First-principles data

Task: estimate the r²SCAN result for the (110) face of orthorhombic intermetallic YPd2Ga (space group #62).
Answer: vacuum work function 4.05 eV

Q: What does r²SCAN give for the (110) face of tetragonal AgZn2AlS4 (silver zinc aluminum sulfide) (space group #121)?
A: The specific surface energy is 0.55 J m-2.

Q: What does r²SCAN give for orthorhombic ordered TiGe0.5Si1.5 (space group #20)?
A: The average energy of a set of vacancies is 2.19 eV.

Q: What does r²SCAN+rVV10 give for monoclinic SiC6P2H18Cl4 (space group #14)?
A: The bulk modulus B0 is 12 GPa.

Q: What does HSE give for triclinic Mg4ZrN4 (magnesium zirconium nitride) (space group #2)?
A: The theoretical direct band gap is 2.56 eV, the theoretical energy gap including spin-orbit interaction is 2.43 eV, the density ρ is 3.54 g/cm^3 and the E_compound − E_competing phases is 117 meV per atom.

Q: What does r²SCAN give for the (001) surface of CaLa2Rh4Ge3 (space group P-4m2)?
A: The specific surface energy is 0.79 J m-2.

Q: What does HSE give for FeGeAsO6 (space group P-31c)?
A: The theoretical direct band gap is 3.52 eV, the density ρ is 5.74 g/cm^3 and the E_compound − E_competing phases is 50 meV per atom.

Task: estimate the HSE result for a neutral O vacancy in monoclinic Li2ZnGeO4 (space group #7).
Answer: M_tot(with vacancy) − M_tot(pristine) 0.00 μB

Task: estimate the r²SCAN result for α-Sc.
Answer: V/N 25.0 Å³ per atom
Measurements on Sc (P63/mmc) find a volume of 24.81 Å³/atom (diffraction).

Task: estimate the r²SCAN result for orthorhombic intermetallic Ba3Ni (space group #65).
Answer: V/N 49.4 Å³ per atom

Q: What does r²SCAN+rVV10 give for Sc5AsSe5 (space group C2/m)?
A: The rigidity modulus is 52 GPa and the elastic modulus is 128 GPa.

Task: estimate the r²SCAN+rVV10 result for orthorhombic MgGa2SnN4 (magnesium gallium tin nitride) (space group #31).
Answer: density ρ 5.61 g/cm^3 and E_coh 4.41 eV atom⁻¹

Task: estimate the r²SCAN+rVV10 result for cubic intermetallic Ba2AuBi (space group #225).
Answer: V/N 35.5 Å³ per atom

Task: estimate the HSE result for schafarzikite-type ZnSb2O4.
Answer: theoretical direct band gap 3.57 eV and theoretical energy gap including spin-orbit interaction 3.54 eV

Q: What does r²SCAN give for monoclinic Y3GaTe2 (yttrium gallium telluride) (space group #12) (elements: metals)?
A: The minimum anti-site pair energy is 0.34 eV.

Q: What does r²SCAN give for the (01-12) face of Chevrel phase InMo6Se8 (space group #148)?
A: The vacuum work function is 5.26 eV.

Task: estimate the HSE result for tetragonal Ag2HgGeTe4 (space group #121).
Answer: theoretical direct band gap 0.23 eV and theoretical energy gap including spin-orbit interaction 0.00 eV

Q: What does a search for surface states (r²SCAN+rVV10) give for hexagonal InGaS3 (indium gallium sulfide) (space group #169) (remark: may differ on a face or cut of like energy)?
A: The theoretical surface electronic gap from a semilocal exchange-correlation functional is 2.36 eV.

Q: What does r²SCAN give for hexagonal intermetallic Ba2Mg6Sn3 (space group #189)?
A: The bulk modulus B0 is 37 GPa.

Q: What does r²SCAN give for trigonal Zn2AlAsS2 (space group #156)?
A: The rigidity modulus is 39 GPa and the elastic modulus is 99 GPa.

Q: What does r²SCAN give for the (131) face of orthorhombic Mg8ZnN6 (magnesium zinc nitride) (space group #21) (remark: may be polar)?
A: The specific surface energy is 0.64 J m-2.

Task: estimate the HSE result for orthorhombic In2TiO5 (indium titanium oxide) (space group #62).
Answer: theoretical direct band gap 3.71 eV and theoretical energy gap including spin-orbit interaction 3.69 eV

Q: What does r²SCAN give for the (001) face of tetragonal CaHfRh4Si4 (calcium hafnium rhodium silicide) (space group #123)?
A: The r2SCAN-calculated hydrogen adsorption energy ΔE_H is -0.496 eV.

Q: What does the study of a defect (r²SCAN, along one configuration coordinate) give for Mn on the Al site in monoclinic CuCdAlS3 (copper cadmium aluminum sulfide) (space group #8)?
A: The full width at half maximum of the defect emission at 300 K is 0.16 eV.

Task: estimate the r²SCAN result for Sc2PtSi3 (space group Fmmm).
Answer: heat of formation -0.92 eV atom⁻¹

Task: estimate the r²SCAN result for Nd3Si6N11 (space group P4bm).
Answer: heat of formation -1.51 eV atom⁻¹

Q: What does r²SCAN give for rhombohedral YAg3Te3 (yttrium silver telluride) (space group #148)?
A: The bulk modulus B0 is 40 GPa.

Task: estimate the r²SCAN result for the (100) surface of Sc2Ti2O7 (space group Fd-3m) (remark: perhaps lowered by a distortion).
Answer: specific surface energy 1.25 J m-2

Q: What does r²SCAN+rVV10 give for Co3O4 (space group Fd-3m)?
A: The maximum on-site magnetic moment is 2.33 μB, the magnetization is 0.00 T and the magnetic energy difference ΔE = E_other − EFM (lowest-energy other order) is -21.9 meV per magnetic atom.
In experiments on Co3O4 (Fd-3m), the ordered moment is 3.26 μB (spinel, powder, for Co, 4.2 K, neutron diffraction).

Task: estimate the the study of adsorption in HSE06+D4 (starting from r²SCAN's structures) result for the (001) face of tetragonal intermetallic YTi2Ir2 (space group #139) (remark: on one of two sides that nearly tie).
Answer: adsorption energy ΔE_H calculated with HSE06+D4 -0.73 eV

Q: What does r²SCAN give for the (0001) face of trigonal V6CN2 (space group #162)?
A: The vacuum work function is 4.78 eV.

Q: What does r²SCAN+rVV10 give for the (001) face of monoclinic NbW2O8 (niobium tungsten oxide) (space group #11) (remark: perhaps lowered by a distortion)?
A: The specific surface energy is 0.69 J m-2.